First-principles data

In the lab, Mn1 P1 Pd5 (P4/mmm) shows a saturation moment per atom of 0.5714 μB (anti-CeCoIn5-type tetragonal, powder, 2 K, isothermal magnetization). HSE predicts that Mn1 P1 Pd5 (P4/mmm) has a total magnetic moment per atom of 0.7 Bohr magnetons per atom.

HSE predicts that Mn1 Pb1 Y1 (P6_3/mmc) has a total magnetic moment per atom of 1.5 Bohr magnetons per atom.